| Compound | Symmetry | System | lab value | Theory | Remark | Result |
|---|---|---|---|---|---|---|
| SnTiSrBaO6 | Pmm2 | - | - | RPBE | doubtful: it includes the strain energy of another functional's geometry | formation energy -2.4 eV/atom |
| Mg2H2O3 | P-3m1 | atomically thin sheet, 3 layers thick | - | PBEsol+D3 | - | ionization energy 3.8 eV |
| ordered GaTe0.5Se0.5 | P3m1 | atomically thin sheet, 4 layers thick | - | PBE+D3(BJ) | - | ionization energy 4.7 eV |
| HfTaNbC3 | I4mm | - | - | MACE-MPA-0 (machine-learned potential) | - | lowest optical phonon at the zone centre (negative if imaginary) 124.4 cm⁻¹ |
| rhombohedral CrBr3 | - | - | volume = 25.74 Å³/atom (diffraction) | rev-vdW-DF2 | - | volume 26 Å³/atom |
| CsCl-type TiFe | - | - | a = 2.975 Å (CsCl type) | DFT (PBEsol) | - | lattice constant a 2.912 Å |
| ordered HfSn0.25Ge0.25Si0.5O4 | P-4m2 | neutral Sn_{Hf} (site 3 of 3), 24 atoms per supercell | - | DFT (PBE) | - | mean outward shift of the defect site's first shell of neighbours 0.021 Å; largest shift of a host atom 0.051 Å |
| (001)-oriented Cu2Rh surface | I4/mmm | 16.4 Å thick film | - | PW91 | - | density of states within about 0.2 eV of the Fermi level 1.134 states/eV per atom |
| (11-20)-oriented ordered GaP0.6As0.4 surface | R3m | 7.9 Å thick film | - | DFT (PBE) | - | ionization energy 5.2 eV |
| (110)-oriented Li2SiO3 surface | Cmc21 | 4.7 Å thick film | - | PBEsol+D3 | - | ionization energy 5.6 eV |
| CsCl-type CsI | - | neutral V_{Cs}, supercell size: 32 atoms, chemical potential limit: Cs-rich | - | SevenNet-l3i5+D3(BJ) (machine-learned potential) | - | formation energy 2.6 eV |
| CdSe | Fm-3m | (110) surface, 9.9 Å film | bulk CdSe (phase not stated): band gap = 1.74 eV (bulk, direct) | DFT (PBEsol) | - | calculated band gap 0.0 eV |
| KSr2AsI2 | P-6m2 | (11-20) surface, 9.0 Å film | - | DFT (PBEsol) | - | surface energy 0.4 J/m2 |
| Nb3B2 | P4/mbm | - | - | DFT (r2SCAN) | - | formation energy -0.7 eV/atom |
| (11-20)-oriented Ca2F3Cl surface | R3m | 3.9 Å thick film | - | PET-MAD-S 1.6 (machine-learned potential) | - | surface energy 0.5 J/m2 |
| CdLi2SiO4 | Pmn21 | - | - | DFT (PBEsol) | doubtful | hole mass (harmonic mean over directions) 1.948 m_e |
| LaMn2Si2 | I4/mmm | - | net moment = 0.688 μB/atom (give or take 0.08, the ferromagnetic component of a canted order, at 3 K, by neutron diffraction, on a powder) | revPBE | - | net magnetic moment 0.8 μB/atom |
| β-Co | - | - | saturation moment per atom = 1.7 μB (fcc, approximate value) | DFT (PBE) | - | net magnetic moment 1.7 μB/atom |
| ordered Hf0.875Zr0.125C | C2/m | N_{C} (site 3 of 5), dopant: N, 12.5% | - | DFT (PBE) | - | lattice constant a 10.38 Å; lattice constant b 4.640 Å; lattice constant c 9.287 Å; mean distance from the doped site to its 6 nearest neighbours 2.327 Å; change in volume per atom -0.813 % |
| ordered In0.5Al0.5Se0.5Te0.5 | Pm | - | - | DFT (LDA) | doubtful: it includes the strain energy of another functional's geometry | formation energy -0.4 eV/atom |
| WCu2S2Se2 | Fmm2 | atomically thin sheet, 2 layers thick | - | rev-vdW-DF2 | doubtful | ionization energy 5.7 eV |
| Ge2P2Te | P-3m1 | sheet, 2 layers | - | PBE+D3(BJ) | doubtful | cleavage energy 0.6 J/m2 |
| ordered GaAs0.75P0.25 | P-43m | neutral As_{Ga}, 32-site supercell, all Δμ = 0 relative to the elemental phases | - | PBE+D3 | doubtful: it includes the strain energy of another functional's geometry | formation energy 2.2 eV |
| HfZrO4 | Pc | - | - | SevenNet-0 (machine-learned potential) | - | volume 12 Å³/atom |
| GeO2 | - | thin film exposing the (001) face, approximately 7 Å thick, with W on the outermost Ge sites | - | WC | - | work function 3.6 eV |
| (110)-oriented CrMnGe2 surface | Fm-3m | 8.2 Å thick film | - | DFT (PBE) | - | net magnetic moment 0.9 μB/atom |
| Ni2HfCaC2 | P-4m2 | neutral V_{Ca}, 24-site supercell, all Δμ = 0 relative to the elemental phases | - | DFT (r2SCAN) | - | formation energy 4.1 eV |
| MoRu | P-6m2 | - | - | DFT (PBEsol) | - | volume 14 Å³/atom |
| (001)-oriented NaCl-type MgSe surface | - | 10.9 Å thick film | - | SCAN | - | ionization energy 5.6 eV |
| (11-20)-oriented ferroelectric NbLiO3 surface | R3c | 7.7 Å thick film | - | DFT (PBEsol) | - | mean distance to the nearest neighbour 1.883 Å; distance between the film's outermost nuclei 7.954 Å; shortest distance between two atoms 1.759 Å |
| ordered In0.5Ga0.25Al0.25N | P3m1 | neutral Al_{Ga}, 32 atoms per supercell | - | DFT (PBE) | - | mean outward shift of the defect site's first shell of neighbours -0.054 Å; largest shift of a host atom 0.058 Å |
| (0001)-oriented hcp Ag surface | - | 7.1 Å thick film | Ag (Fm-3m): mean surface energy = 1.14 J/m² (crystal-vapour) | EAM (force field) | - | surface energy 0.9 J/m2 |